First-principles data

Si2P4O3F2 (P21) by r²SCAN+rVV10 -> calculated E$_{g}$ 1.16 eV
KLiAs$_{2}$ (C222$_{1}$) by r²SCAN+rVV10 -> average volume per atom 25.5 Å³/atom
Na3LuF6 (P21/m) by r2SCAN -> high-frequency dielectric constant 2.05, frequency of the lowest-lying optic mode at the zone centre 59 cm-1, highest optical phonon frequency for q → 0 including the nonanalytic term 486 cm-1
ZrV$_{2}$O$_{6}$F$_{2}$ (C2/m) by r²SCAN+D4 -> ΔH$_{f}$ -3.01 eV atom⁻¹
Mg2RhGa (Fm-3m) by PBEsol -> ΔH$_{f}$ -0.28 eV atom⁻¹
zircon-type thorium germanate by an independent-particle absorption spectrum (r²SCAN, shifted to HSE06's gap) -> IPA optical dielectric constant 3.47, Δn(ω→0) in the IPA 0.059, independent-particle refractive index in the long-wavelength limit 1.86, birefringence at 589 nm (if below the direct band gap) 0.061, refractive index at 589 nm (for photon energies below the direct gap) 1.89, polarization anisotropy of the absorption onset 0.19 eV [experimental value: refractive index = 1.954 (at 589 nm, along c, polarizing microscope)]
InAlI4 (I41/a), temperature: 300, bands: hse06, carriers: holes, doping: 19 by strained cells' stresses (r²SCAN+rVV10) -> P-wave modulus (AMSET input) 20 GPa
LiAlO$_{2}$ (lithium aluminate) (P4/nmm) by r2SCAN -> ΔH$_{f}$ -2.83 eV atom⁻¹ [experimental value: LiAlO2 (phase not stated): formation enthalpy = -1188.7 kJ/mol, or -3.0799 eV/atom (298 K)]
LuTiN$_{2}$ (R$\bar{3}$m) by PBEsol, at 300 K with vibrations -> finite-temperature volume V at 300 K (DFT-PBEsol, vibrations included) 11.04 Å³/atom
rock-salt yttrium nitride (Fm$\bar{3}$m) by HSE06 -> calculated min. direct gap 1.54 eV [experimental value: smallest direct gap = 1.45 eV (powder, optical absorption edge)]
Au$_{2}$GaAl$_{3}$ (Pn$\bar{3}$m) by r2SCAN -> average volume per atom 18.2 Å³/atom
BaCuSb (P63/mmc) by r2SCAN -> average volume per atom 29.2 Å³/atom
Rh3H8 (Pm-3m) by r2SCAN -> ΔH$_{f}$ -0.02 eV atom⁻¹
NaHfS$_{2}$ (R$\bar{3}$m) by r²SCAN+rVV10, for the best-conducting or the mean polarisation -> photon energy for an interband contribution of 1 to the imaginary permittivity (light polarized along the best-conducting direction or polarization-averaged) 2.93 eV, ħω_p of the lowest plasmon (most conductive polarisation or polarisation average) 1.99 eV
YSiB (P$\bar{6}$m2) by PBEsol, quasi-harmonic to first order -> direction-averaged linear CTE at 300 K from PBEsol 8.1 ×10⁻⁶ K⁻¹, linear thermal expansivity α averaged from 300 K to 1000 K using the PBEsol functional 9.5 ×10⁻⁶ K⁻¹, average Grüneisen parameter at 300 K (PBEsol) 1.46
RbHf2AsS3 (Cm), gap: HSE06, wavelength: 589, thickness: 500 by r²SCAN+rVV10 with independent particles and HSE06's gap -> IPA optical dielectric constant 8.19
Sc$_{2}$TeSe (P$\bar{6}$m2) by optB86b-vdW -> ΔH$_{f}$ -1.43 eV atom⁻¹
SbPO$_{4}$ (antimony phosphate) (P2$_{1}$/m) by r2SCAN -> ρ 4.29 g/cm3, energy relative to competing phases -71 meV per atom, crystal binding energy relative to isolated atoms 4.91 eV atom⁻¹ [experimental value: density = 4.45 g/cm³ (X-ray density)]
LiTl2YCl6 (Fm-3m) by r2SCAN -> magnetic moment per atom 0.00 μB/atom
delafossite copper gallium oxide by r2SCAN -> ρ 6.30 g/cm3, energy relative to competing phases -15 meV per atom, crystal binding energy relative to isolated atoms 4.61 eV atom⁻¹ [experimental value: density = 6.034 g/cm³ (X-ray)]
Tc$_{2}$Pt (R$\bar{3}$m) by PBE -> ΔH$_{f}$ -0.15 eV atom⁻¹
BaSn$_{2}$Bi (P4/mmm) by r²SCAN, for the best-conducting or the mean polarisation -> ħω_p of the lowest plasmon (most conductive polarisation or polarisation average) 11.00 eV
NaLiI2 (Pna21) by r²SCAN+rVV10 (remark: without LO-TO splitting) -> ω$_{max}$(Γ) 301 cm-1
Ca$_{2}$Au$_{2}$PbBi (P3m1) by isotropic Eliashberg theory in PBEsol -> T$_{c}$ (isotropic Migdal–Eliashberg) 0.0 K
CsRuPt3P2 (P4/nmm) by PBEsol -> ρ 10.48 g/cm3, total density of states (TDOS) at E$_{F}$ 0.36 per eV per atom
AlB (P6$_{3}$/mmc) by r2SCAN -> energy width of the hyperbolic regime 0.20 eV, chroma in the L*a*b* color space 4, L* value 90, a* (CIE 1976 L*a*b*) 2, b* 4, minimum plasma energy over polarizations 9.57 eV
potassium zinc tin arsenide (KZn₄SnAs₂) (No. 187) by PBEsol -> ΔH$_{f}$ -0.18 eV atom⁻¹
Hf4N5 (I4/m) by r2SCAN -> ρ 11.53 g/cm3, energy relative to competing phases 33 meV per atom, crystal binding energy relative to isolated atoms 7.34 eV atom⁻¹, total density of states (TDOS) at E$_{F}$ 0.16 per eV per atom
RuPo$_{2}$ (Pnnm) by HSE06 -> calculated E$_{g}$ 0.21 eV
SrCdSn (Pnma) by r2SCAN -> magnetic moment per atom 0.00 μB/atom
Cd2AlSbSe2 (Imm2) by r2SCAN -> electron effective mass m* 0.12 mₑ
Mg$_{4}$BeSi$_{10}$O$_{25}$ (Cc) by r2SCAN -> calculated E$_{g}$ 5.69 eV